Simulation summary

CaNi3B (P4mm)
functional: AM05
volume: 12 Å³/atom

ordered Ge0.75Si0.25 (R3m, no. 160)
functional: SCAN+rVV10
volume: 22 Å³/atom

Bi4CdGa4Se (R3m, no. 160)
functional: DFT (r2SCAN)
density: 6.897 g/cm³
mean distance to the nearest neighbour: 2.683 Å
lattice constant a: 4.468 Å
lattice constant c: 54.58 Å
mean distance from the Se site to its first shell of neighbours: 2.461 Å

ordered Mg0.75Cd0.25Te (P-43m, no. 215)
functional: hybrid DFT (HSE06)
computed smallest direct gap: 2.694 eV
expt.: Mg0.75Cd0.25Te (alloy, F-43m): band gap = 2.8 eV (film)

Cs2KInBrCl3 (Pm)
functional: revTPSS
computed band gap: 3.4 eV

Pt3V (Fmmm, no. 69)
functional: hybrid DFT (HSE06)
computed band gap: 0.0 eV

Br4Cl2Li2Re (P-1, no. 2)
functional: hybrid DFT (HSE06)
remark: not the ground state; doubtful: it includes the strain energy of another functional's geometry
energy of mixing from Li2ReCl6 and Li2ReBr6 in the R-3 structure: 1.592 meV/atom

As2Ga3N (P3m1, no. 156), at 6 GPa
functional: SevenNet-l3i5 (machine-learned potential)
volume: 18 Å³/atom

N4NbTi2Zr (Pmm2, no. 25)
functional: hybrid DFT (HSE06)
remark: doubtful: it includes the strain energy of another functional's geometry
formation energy: -1.6 eV/atom

Nb5Ru3 (P4/mmm, no. 123)
functional: DFT (PBEsol)
volume: 16 Å³/atom

InLa2SbTe6 (Cm, no. 8)
functional: r2SCAN+D3(BJ)
hole mass (harmonic mean over directions): 0.521 m_e

FePt2Ni (P4/mmm), +0.5% biaxial strain in the (001) plane
functional: HSE03
density of states within about 0.2 eV of the Fermi level: 0.313 states/eV per atom
spin polarisation near the Fermi level: -47.36 %
largest spin moment on one atom: 3.747 μB
energy relative to the unstrained cell: 0.665 meV/atom
mean in-plane stress, positive in tension: 1.508 GPa